Calculated properties

DFT (PBEsol) predicts that Cd₄SO₃ in Pm-3m, no. 221 has a Hill-averaged shear modulus GH of 45.98 GPa, an isotropic Young's modulus in the Voigt–Reuss–Hill (VRH) scheme of 122.4 GPa, a highest phonon frequency at q = 0 for the cell used in the calculation of 374.8 cm-1, a ν_VRH of 0.331, a vL (polycrystal) of 4.919 km/s and a shear sound speed (polycrystalline) of 2.474 km/s.
Experimentally, SnTe (Fm-3m) has a shear modulus of 20.8 GPa (isotropic average of measured elastic constants), a Young's modulus of 51.2 GPa (ultrasonic pulse echo), a C11 of 112.5 GPa (298 K), a C12 of 7.5 GPa (298 K), a C44 of 9.7 GPa (single crystal) and a Poisson's ratio of 0.267 (isotropic average of measured elastic constants). PET-MAD-S 1.6 (machine-learned potential) gives rock-salt SnTe in Fm-3m a Hill-averaged shear modulus GH of 20.17 GPa, an isotropic Young's modulus in the Voigt–Reuss–Hill (VRH) scheme of 51.35 GPa, a C11 of 100.4 GPa, a C12 of 6.26 GPa, a C44 of 10.50 GPa and a ν_VRH of 0.273.
PET-OMat-S (machine-learned potential) predicts that Nb6BiSb in Pm-3 has a Hill-averaged shear modulus GH of 43.62 GPa, an isotropic Young's modulus in the Voigt–Reuss–Hill (VRH) scheme of 119.4 GPa, a highest phonon frequency at q = 0 for the cell used in the calculation of 208.2 cm-1, a mixing energy relative to Nb₃Sb and Nb₃Bi in the Pm-3n structure of 2.620 meV/atom, a ν_VRH of 0.368 and a vL (polycrystal) of 4.667 km/s.
PBE+D3(BJ) gives CdMg₂Cl₆ in P-31m, no. 162 a Hill-averaged shear modulus GH of 11.30 GPa, an isotropic Young's modulus in the Voigt–Reuss–Hill (VRH) scheme of 28.82 GPa, a highest phonon frequency at q = 0 for the cell used in the calculation of 312.6 cm-1, a mixing energy relative to MgCl₂ and CdCl₂ in the P-3m1 structure of 7.227 meV/atom and a ν_VRH of 0.275.
PET-OMAD-S (machine-learned potential) gives HfSiC₂ in P3m1, no. 156 a Hill-averaged shear modulus GH of 53.88 GPa, an isotropic Young's modulus in the Voigt–Reuss–Hill (VRH) scheme of 145.9 GPa, a C11 of 272.5 GPa, a C12 of 107.0 GPa, a C13 of 123.0 GPa and a C33 of 245.4 GPa.
EAM (force field) predicts that Al₃CuCo in P3m1, no. 156 has a Hill-averaged shear modulus GH of 15.83 GPa, an isotropic Young's modulus in the Voigt–Reuss–Hill (VRH) scheme of 44.83 GPa, a C11 of 113.2 GPa, a C12 of 97.03 GPa, a C13 of 64.70 GPa and a C33 of 127.8 GPa.
In the lab, CdSnO3 (perovskite structure, Pnma) shows a longitudinal speed of sound of 6.33 km/s (polycrystal) and a transverse speed of sound of 3.38 km/s (polycrystal). MACE-MPA-0+D3(BJ) (machine-learned potential) predicts that cadmium metastannate in C2/m, no. 12 has a Hill-averaged shear modulus GH of 19.60 GPa, an isotropic Young's modulus in the Voigt–Reuss–Hill (VRH) scheme of 55.25 GPa, a ν_VRH of 0.409, a vL (polycrystal) of 4.336 km/s, a shear sound speed (polycrystalline) of 1.699 km/s and a θD^el of 239.9 K.
GFN1-xTB (tight binding) predicts that Al4As3P in P-43m has a Hill-averaged shear modulus GH of 30.47 GPa, an isotropic Young's modulus in the Voigt–Reuss–Hill (VRH) scheme of 79.60 GPa, a highest phonon frequency at q = 0 for the cell used in the calculation of 386.3 cm-1, a mixing energy relative to AlP and AlAs in the F-43m structure of -20.07 meV/atom, a ν_VRH of 0.306 and a Vickers hardness predicted by an empirical model of 4.600 GPa.
DFT (PBE) gives PVO₄ in I-4, no. 82 a Hill-averaged shear modulus GH of 9.01 GPa, an isotropic Young's modulus in the Voigt–Reuss–Hill (VRH) scheme of 23.13 GPa, a C11 of 37.65 GPa, a C12 of -1.92 GPa, a C13 of 15.01 GPa and a C33 of 32.65 GPa.
DFT (PBEsol) gives Ca₃AsBr₃ in Pm-3m, no. 221 a Hill-averaged shear modulus GH of 24.53 GPa, an isotropic Young's modulus in the Voigt–Reuss–Hill (VRH) scheme of 60.54 GPa, a C11 of 90.54 GPa, a C12 of 11.66 GPa, a C44 of 17.67 GPa and a ν_VRH of 0.234.
rigid-ion Morse (force field) predicts that ZrLi₂SiO₅ in P4/nmm, no. 129 has a Hill-averaged shear modulus GH of 95.37 GPa, an isotropic Young's modulus in the Voigt–Reuss–Hill (VRH) scheme of 242.3 GPa, a C11 of 373.2 GPa, a C12 of 68.53 GPa, a C13 of 90.43 GPa and a C33 of 336.8 GPa.
DFT (PBEsol) predicts that SrBaLi₂F₆ in P4/mmm, no. 123 has a Hill-averaged shear modulus GH of 49.17 GPa, an isotropic Young's modulus in the Voigt–Reuss–Hill (VRH) scheme of 122.7 GPa, a C11 of 146.6 GPa and a C12 of 51.23 GPa.
DFT (PBE) predicts that SnSeS in Imma, no. 74 has a Hill-averaged shear modulus GH of 21.76 GPa, an isotropic Young's modulus in the Voigt–Reuss–Hill (VRH) scheme of 53.84 GPa, a mixing energy relative to SnS₂ and SnSe₂ in the Fd-3m structure of 3.072 meV/atom, a ν_VRH of 0.237, a vL (polycrystal) of 3.614 km/s and a shear sound speed (polycrystalline) of 2.121 km/s.
PET-MAD-S 1.6 (machine-learned potential) predicts that ordered Cd₀.₂Zn₀.₈S in R3m, no. 160 has a Hill-averaged shear modulus GH of 28.38 GPa, an isotropic Young's modulus in the Voigt–Reuss–Hill (VRH) scheme of 75.05 GPa, a C11 of 114.0 GPa, a C12 of 49.00 GPa, a C13 of 43.85 GPa and a C33 of 133.8 GPa.
DFT (PBEsol) predicts that AlMo₂Nb in Ama2, no. 40 has a Hill-averaged shear modulus GH of 113.0 GPa, an isotropic Young's modulus in the Voigt–Reuss–Hill (VRH) scheme of 288.7 GPa and a ν_VRH of 0.278.
PET-OMAD-S (machine-learned potential) gives SnZr₃C₄ in P-43m, no. 215 a Hill-averaged shear modulus GH of 39.64 GPa, an isotropic Young's modulus in the Voigt–Reuss–Hill (VRH) scheme of 108.8 GPa, a highest phonon frequency at q = 0 for the cell used in the calculation of 670.1 cm-1 and a mixing energy relative to ZrC and SnC in the F-43m structure of 65.46 meV/atom.
PET-OMat-S (machine-learned potential) predicts that ordered KBr₀.₂₅Cl₀.₇₅ in Im-3m, no. 229 has a Hill-averaged shear modulus GH of 8.05 GPa, an isotropic Young's modulus in the Voigt–Reuss–Hill (VRH) scheme of 20.97 GPa, a highest phonon frequency at q = 0 for the cell used in the calculation of 127.1 cm-1, a mixing energy relative to KCl and KBr in the Pm-3m structure of 6.654 meV/atom, a ν_VRH of 0.302 and a vL (polycrystal) of 3.432 km/s.
MACE-MPA-0 (machine-learned potential) predicts that ZrTi2FeNi2 in P21/m (remark: doubtful) has a Hill-averaged shear modulus GH of 37.56 GPa, an isotropic Young's modulus in the Voigt–Reuss–Hill (VRH) scheme of 103.3 GPa, a ν_VRH of 0.376, a vL (polycrystal) of 5.250 km/s, a shear sound speed (polycrystalline) of 2.341 km/s and a θD^el of 322.2 K.
Stillinger-Weber (force field) predicts that HgCdSSe in P3m1, no. 156 has a Hill-averaged shear modulus GH of 28.42 GPa, an isotropic Young's modulus in the Voigt–Reuss–Hill (VRH) scheme of 73.17 GPa, a C11 of 96.48 GPa, a C12 of 38.14 GPa, a C13 of 35.96 GPa and a C33 of 103.4 GPa.
SevenNet-0 (machine-learned potential) predicts that Al₂Ga₂ScLu₃O₁₂ in R3, no. 146 has a Hill-averaged shear modulus GH of 76.28 GPa, an isotropic Young's modulus in the Voigt–Reuss–Hill (VRH) scheme of 196.5 GPa, a C11 of 313.6 GPa, a C12 of 152.8 GPa, a C13 of 87.03 GPa and a C33 of 185.2 GPa.
DFT (LDA) predicts that ordered ScAs₀.₂₅P₀.₇₅ in Pm-3m, no. 221 has a Hill-averaged shear modulus GH of 68.71 GPa, an isotropic Young's modulus in the Voigt–Reuss–Hill (VRH) scheme of 169.8 GPa, a highest phonon frequency at q = 0 for the cell used in the calculation of 323.3 cm-1, a mixing energy relative to ScAs and ScP in the Fm-3m structure of 8.223 meV/atom, a ν_VRH of 0.236 and a vL (polycrystal) of 7.048 km/s.
SevenNet-0 (machine-learned potential) gives SnSi₂Ge₃ in Imm2, no. 44 a Hill-averaged shear modulus GH of 18.80 GPa and an isotropic Young's modulus in the Voigt–Reuss–Hill (VRH) scheme of 50.74 GPa.
PET-OMAD-S (machine-learned potential) gives In2GaAl2PAs4 in Cm a Hill-averaged shear modulus GH of 31.44 GPa, an isotropic Young's modulus in the Voigt–Reuss–Hill (VRH) scheme of 80.83 GPa, a highest phonon frequency at q = 0 for the cell used in the calculation of 404.6 cm-1 and a mixing energy relative to In₃Al₂PAs₄ and Ga₃Al₂PAs₄ in the Cm structure of 5.813 meV/atom.
PBE+D3(BJ) gives ordered Sn₀.₅Ge₀.₅S₂ in I4₁/a, no. 88 a Hill-averaged shear modulus GH of 15.38 GPa, an isotropic Young's modulus in the Voigt–Reuss–Hill (VRH) scheme of 39.30 GPa, a highest phonon frequency at q = 0 for the cell used in the calculation of 418.6 cm-1, a mixing energy relative to GeS₂ and SnS₂ in the P42/nmc structure of -2.911 meV/atom and a ν_VRH of 0.277.